Formula; Space group; Theory; Result; experimental value
Li2CuVS4; #121; r²SCAN; average volume per atom 19.3 Å3/atom; -
ZrBr2; #194; HSE06+D3; "theoretical minimum direct band gap 1.90 eV; calculated density 5.94 g/cm³; signed distance to the hull of all other phases (positive above) -88 meV/atom"; ZrBr2 (phase not stated): density 5 g/cm³
ordered Ga0.5Al1.5O3; #148; r2SCANh; formation energy per atom -3.02 eV/atom; -
PbMoO4; #141; r²SCAN; average volume per atom 17.1 Å3/atom; PbMoO4 (I41/a): volume 14.90 Å³/atom (diffraction)